[WC] RuPt in P4/mmm: DOS within ~0.2 eV of E_F = 1.380 states/eV per atom, average Fermi velocity = 4.722 10⁵ m/s
[r²SCAN] CaMg4Nd in F-43m (remark: not the ground state): DOS within ~0.2 eV of E_F = 1.354 states/eV per atom, spin polarization ratio near the Fermi energy = 43.73 %, highest spin magnetic moment among all atomic sites = 3.744 μ_B
[r²SCAN] alpha-TiO in C2/m: DOS within ~0.2 eV of E_F = 0.355 states/eV per atom
[rev-vdW-DF2] Ga2AsCl in Pmn2_1: DOS within ~0.2 eV of E_F = 0.054 states/eV per atom
[AM05] RuCoNiSi6 in Imm2: DOS within ~0.2 eV of E_F = 0.343 states/eV per atom
[r²SCAN] CsCl-type CaHg in Pm-3m: DOS within ~0.2 eV of E_F = 0.529 states/eV per atom, average Fermi velocity = 8.736 10⁵ m/s
[GGA-PBEsol] L12 Fe3Ga in Pm-3m, +3% uniaxial strain along [001], other dimensions held: DOS within ~0.2 eV of E_F = 0.433 states/eV per atom, average Fermi velocity = 2.760 10⁵ m/s, highest spin magnetic moment among all atomic sites = 2.417 μ_B, E_strain = 6.919 meV per atom, uniaxial stress σ (positive in tension) = 6.375 GPa [measured: unstrained Fe3Ga (Fm-3m): ordered moment = 1.7 μB (for Fe)]
[GGA-PBE] ZrCuGa2 in P4/nmm: DOS within ~0.2 eV of E_F = 0.373 states/eV per atom
[GGA-PBEsol] LiPdAl2 in Fm-3m: DOS within ~0.2 eV of E_F = 0.222 states/eV per atom, average Fermi velocity = 10.76 10⁵ m/s, free-carrier plasma energy averaged over all directions = 7.130 eV, bulk resistivity × MFP, directional mean = 10.72 10⁻¹⁶ Ω m²
[GGA-PBEsol] Li2BiNbO6 in P4/m: DOS within ~0.2 eV of E_F = 0.034 states/eV per atom, G_H = 73.26 GPa, Hill-averaged Young's modulus = 185.7 GPa, stiffness matrix element C11 = 205.2 GPa, stiffness matrix element C12 = 115.9 GPa, stiffness matrix element C13 = 43.71 GPa
[GGA-PBE] Ba2FeNbO6 in P4/mmm, -3% biaxial strain in the (001) plane (remark: not the ground state): DOS within ~0.2 eV of E_F = 0.218 states/eV per atom, spin polarization ratio near the Fermi energy = -52.60 %, highest spin magnetic moment among all atomic sites = 3.408 μ_B, E_strain = 24.60 meV per atom, average of the two in-plane principal stresses (tension taken as positive) = -9.552 GPa
[GGA-PBE] CsCl-type AuLi in Pm-3m: DOS within ~0.2 eV of E_F = 0.237 states/eV per atom, stiffness matrix element C11 = 54.50 GPa, stiffness matrix element C12 = 57.02 GPa, stiffness matrix element C44 = 38.47 GPa